Computed values

DFT (PBEsol) gives TlBiTe2 in R3m an atomic volume of 34.3 Å^3/atom.

OFR2 predicts that VRu3 in Pmm2 has an atomic volume of 13.3 Å^3/atom.

DFT (r2SCAN) predicts that NiAuIn2 in P4/mmm (at 10 GPa) has an atomic volume of 16.2 Å^3/atom.

hybrid DFT (HSE06) predicts that GaAl3As2Sb2 in Cm has an atomic volume of 25.9 Å^3/atom.

PET-OMat-S (machine-learned potential) gives MnAu4 in I4/m an atomic volume of 17.3 Å^3/atom.

DFT (LDA) gives MgRu2Ge2 in I4/mmm an atomic volume of 16.4 Å^3/atom.

hybrid DFT (HSE06) gives PtPd2Cd in P4/mmm an atomic volume of 15.9 Å^3/atom.

DFT (r2SCAN) predicts that In4NPAs2 in I-4 has an atomic volume of 23.9 Å^3/atom.

SevenNet-0 (machine-learned potential) gives Sc2HfTe4 in Cmmm (+1% biaxial strain in the (001) plane) an atomic volume of 28.4 Å^3/atom.

DFT (LDA) predicts that Zn3PI3 in Pm has an atomic volume of 27.6 Å^3/atom.

HISS gives anti-CdI2-type Ti2O an atomic volume of 11.8 Å^3/atom.

DFT (r2SCAN) gives CrN2 in P-6m2 an atomic volume of 7.8 Å^3/atom.

SevenNet-0 (machine-learned potential) gives Sr3Sc4O9 in R-3m an atomic volume of 14.2 Å^3/atom.

TM gives HgSnCl6 in R-3 an atomic volume of 24.7 Å^3/atom.

vdW-DF2 gives Mg4InSn in P4/mmm an atomic volume of 28.2 Å^3/atom.

SCAN+rVV10 gives MgNbVO2F8 in Cm an atomic volume of 14.4 Å^3/atom.

r²SCAN+D4+SOC predicts that InSb3SeTe5 in Pm has an atomic volume of 31.9 Å^3/atom.

DFT (PBEsol) gives Pb3Ge2HgTe6 in C2/m an atomic volume of 29.6 Å^3/atom.

r²SCAN+SOC gives ZrZnGa2 in P4/mmm an atomic volume of 16.5 Å^3/atom.

AM05 gives Sr2SSe in P4/mmm an atomic volume of 28.6 Å^3/atom.

rVV10 gives Na2PtI6 in R-3 (+1.5% uniaxial strain along [11-20]) an atomic volume of 35.2 Å^3/atom.

MACE-MPA-0 (machine-learned potential) gives PrMn2SiGe in Cmcm an atomic volume of 17.6 Å^3/atom.

MACE-MPA-0 (machine-learned potential) gives TaPd2 in Cmcm (-0.8% biaxial strain in the (001) plane) an atomic volume of 16.0 Å^3/atom. As measured, unstrained TaPd2 (Immm) has a volume of 15.36 Å³/atom (diffraction).

PET-OMat-S (machine-learned potential) predicts that La4SiSeS2 in P2/m has an atomic volume of 27.5 Å^3/atom.